First-principles data

1. CsScSSe (R3m): LDA mh* (harmonic average over directions) 0.411 m_0, shear modulus (VRH average) 31.72 GPa, Young's modulus (Voigt–Reuss–Hill average) 79.44 GPa, second-order elastic constant C11 91.73 GPa, second-order elastic constant C12 27.61 GPa
2. NbNi2Ag3Al2 (P3m1, no. 156): PET-OMat-S (machine-learned potential) (remark: without LO-TO splitting) maximum zone-center phonon frequency (no LO-TO splitting) 295 1/cm
3. KBi2NbS6 (C2/m, no. 12): r2SCAN electron effective mass m* 1.16 m_0
4. W2Ta3Ni (Cm, no. 8): r2SCAN density of states N(E) averaged over approximately EF ± 0.2 eV 0.764 states/eV per atom
5. V3NbCo2 (P4/mmm, no. 123): r2SCAN (remark: doubtful) shear modulus (VRH average) 55.90 GPa, Young's modulus (Voigt–Reuss–Hill average) 152.3 GPa, second-order elastic constant C11 248.1 GPa, second-order elastic constant C12 179.1 GPa, second-order elastic constant C13 150.4 GPa, second-order elastic constant C33 212.5 GPa
6. Cr3WTi2C6 (C2/m), -3% uniaxial strain along [010]: r2SCAN density of states N(E) averaged over approximately EF ± 0.4 eV 0.405 states/eV per atom, spin polarisation near the Fermi level 39.16 %, largest local spin magnetic moment μ_spin 2.248 μ_B, ΔE vs. the undeformed cell 12.41 meV per atom, uniaxial stress (+ tensile, − compressive) -13.78 GPa
7. S (P21/c, no. 14), at p = 1.5 GPa: rev-vdW-DF2 volume 22.6 Å³/atom; vs experiment: S (Fddd) at ambient pressure: volume 25.76 Å³/atom (298 K, diffraction)
8. LaAuGa (P63/mmc): PBEsol ρ 9.864 g/cm³, mean NN distance 2.849 Å, a 4.591 Å, cell length c 7.480 Å, average Ga-site bond length (3 nearest neighbors) 2.651 Å
9. Y2ScNi9 (R-3m): BEEF-vdW density of states N(E) averaged over approximately EF ± 0.4 eV 0.977 states/eV per atom, spin polarisation near the Fermi level -6.43 %, largest local spin magnetic moment μ_spin 0.081 μ_B
10. CrPd6In (P4/mmm, no. 123): r2SCAN net magnetization 0.00 Bohr magnetons per atom
11. K2SrZn2Se3S (P-1, no. 2): r2SCAN volume 27.6 Å³/atom
12. Rb2CaZn2S4 (C2/m, no. 12): PBEsol enthalpy of formation -1.28 eV atom⁻¹
13. CoAgCu5 (R3m, no. 160): EAM (force field) bulk modulus B 122 GPa
14. CsAs4N3O6 (P6/mmm, no. 191): r2SCAN mh* (harmonic average over directions) 2.351 m_0
15. Ta2RuAl3 (P63/mmc, no. 194): r2SCAN volume 15.3 Å³/atom
16. Sc2H2ClBr3 (P3m1): HSE06+BSE lowest direct exciton binding energy 0.555 eV, optical gap (lowest bright exciton) 3.301 eV, refractive index at 589 nm including excitonic effects 2.483